Computed values

* stishovite (silica) (P4$_2$/mnm), -3% [100] uniaxial strain: r²SCAN frequency of the lowest Γ-point optical mode (negative values denote imaginary frequencies) 243.7 1/cm, mean phonon thermal conductivity κ$_{ph}$ at a temperature of 300 K 99.64 W/(m K), basal-plane (⊥ c) lattice thermal conductivity at T = 300 K 82.09 W/(m K), κ$_L$,c(300 K) 134.8 W/(m K), κ$_l$,avg (300 K, no isotope scattering) 102.3 W/(m K) [lab value: unstrained SiO2 (P42/mnm): thermal conductivity = 80 W/(m K) (single crystal, 295 K, time-domain thermoreflectance)]
* Cu2 S2 Si1 Te2 Zn1 (C2), +1.5% equibiaxial strain in (001): HSE frequency of the lowest Γ-point optical mode (negative values denote imaginary frequencies) 66.93 1/cm
* As1 Pd1 Sb1 (Pmn2$_1$), +1.6% equibiaxial strain in (001): optB88-vdW frequency of the lowest Γ-point optical mode (negative values denote imaginary frequencies) 75.99 1/cm
* Pt4 Ti3 (I4/mmm), +0.8% [100] uniaxial strain: HSE frequency of the lowest Γ-point optical mode (negative values denote imaginary frequencies) 64.99 1/cm
* HgGa2PbCl4 (C2/m): GGA-PBEsol frequency of the lowest Γ-point optical mode (negative values denote imaginary frequencies) -26.24 1/cm
* LiTlZrF6 (P312), +3% biaxial strain in the (0001) plane: GGA-PBEsol frequency of the lowest Γ-point optical mode (negative values denote imaginary frequencies) 46.70 1/cm, mean electronic dielectric constant ε$_∞$ 2.360, long-wavelength index of refraction (isotropic average) 1.536, linear birefringence (e-ray index minus o-ray index) 0.015
* Ti4 W1 (C2/m), in the unit cell of WMo$_4$: GGA-PBEsol frequency of the lowest Γ-point optical mode (negative values denote imaginary frequencies) 97.10 1/cm
* Cs1 H1 O1 (Cmc2$_1$), +3% equibiaxial strain in (001): r²SCAN+D3(BJ) frequency of the lowest Γ-point optical mode (negative values denote imaginary frequencies) 48.94 1/cm, mean electronic dielectric constant ε$_∞$ 2.763, long-wavelength index of refraction (isotropic average) 1.662
* C1 Mo3 N1 Ta1 (Cm): PET-OMat-S (machine-learned potential) frequency of the lowest Γ-point optical mode (negative values denote imaginary frequencies) 118.0 1/cm
* O1 Sc3 Sn1 (Pm$\bar{3}$m): LDA frequency of the lowest Γ-point optical mode (negative values denote imaginary frequencies) 156.7 1/cm
* Al1 N2 Sc1 (R$\bar{3}$m), pressurized to 10 GPa: GGA-PBEsol frequency of the lowest Γ-point optical mode (negative values denote imaginary frequencies) 239.6 1/cm, mean phonon thermal conductivity κ$_{ph}$ at a temperature of 300 K 40.05 W/(m K), basal-plane (⊥ c) lattice thermal conductivity at T = 300 K 40.51 W/(m K), κ$_L$,c(300 K) 39.12 W/(m K), κ$_l$,avg (300 K, no isotope scattering) 40.06 W/(m K)
* Al1 Co2 Ni1 Pt1 Si1 (I2$_1$2$_1$2$_1$), (100) plane strained biaxially by -1.5%, remaining dimensions unchanged: r²SCAN frequency of the lowest Γ-point optical mode (negative values denote imaginary frequencies) 95.85 1/cm
* As4 Ge1 Si1 Sn2 (I$\bar{4}$2m): GGA-PBEsol (remark: doubtful: it relaxed to a cell whose proportions differ from the given one's by over 8%) frequency of the lowest Γ-point optical mode (negative values denote imaginary frequencies) 23.97 1/cm
* F2 O3 Te2 (P$\bar{1}$), (001) plane strained biaxially by +2%, remaining dimensions unchanged: r²SCAN+D3(BJ) frequency of the lowest Γ-point optical mode (negative values denote imaginary frequencies) 74.24 1/cm
* Si5C (P3m1), +1.6% biaxial strain in the (0001) plane: MACE-MPA-0 (machine-learned potential) frequency of the lowest Γ-point optical mode (negative values denote imaginary frequencies) 98.16 1/cm
* Cu1 Ni1 Sb2 Sr2 (P$\bar{6}$m2): MACE-MPA-0 (machine-learned potential) frequency of the lowest Γ-point optical mode (negative values denote imaginary frequencies) 61.49 1/cm
* Ca1 S1 Se1 Zn1 (P$\bar{4}$m2): r²SCAN frequency of the lowest Γ-point optical mode (negative values denote imaginary frequencies) 10.04 1/cm, mean electronic dielectric constant ε$_∞$ 4.730, long-wavelength index of refraction (isotropic average) 2.175, linear birefringence (e-ray index minus o-ray index) -0.033
* A15 V3Ge (Pm-3n), -1.5% uniaxial strain along [001]: GGA-PBEsol frequency of the lowest Γ-point optical mode (negative values denote imaginary frequencies) 121.9 1/cm
* ZnMoN2 (P63/mmc), -0.75% biaxial strain in the (10-10) plane: GGA-PBEsol frequency of the lowest Γ-point optical mode (negative values denote imaginary frequencies) 72.12 1/cm
* Al1 Ga2 P1 Sb2 (P3m1): GGA-PBEsol frequency of the lowest Γ-point optical mode (negative values denote imaginary frequencies) 38.48 1/cm, mean phonon thermal conductivity κ$_{ph}$ at a temperature of 300 K 18.67 W/(m K), basal-plane (⊥ c) lattice thermal conductivity at T = 300 K 19.93 W/(m K), κ$_L$,c(300 K) 16.14 W/(m K), κ$_l$,avg (300 K, no isotope scattering) 18.96 W/(m K)
* C1 Ni1 Ti1 (P$\bar{6}$2m): SevenNet-l3i5 (machine-learned potential) frequency of the lowest Γ-point optical mode (negative values denote imaginary frequencies) 143.6 1/cm
* Al2 In1 N4 Sc1 (P$\bar{4}$m2), -1.2% equibiaxial strain in (100): GGA-PBEsol frequency of the lowest Γ-point optical mode (negative values denote imaginary frequencies) 113.9 1/cm, mean phonon thermal conductivity κ$_{ph}$ at a temperature of 300 K 59.82 W/(m K), basal-plane (⊥ c) lattice thermal conductivity at T = 300 K 78.19 W/(m K), κ$_L$,c(300 K) 23.08 W/(m K), κ$_l$,avg (300 K, no isotope scattering) 60.04 W/(m K)
* Cl2 Pt1 S2 (C2/m), +1.6% [010] uniaxial strain: vdW-DF3-opt2 frequency of the lowest Γ-point optical mode (negative values denote imaginary frequencies) 99.05 1/cm
* cinnabar cadmium telluride: GGA-PBEsol frequency of the lowest Γ-point optical mode (negative values denote imaginary frequencies) 15.49 1/cm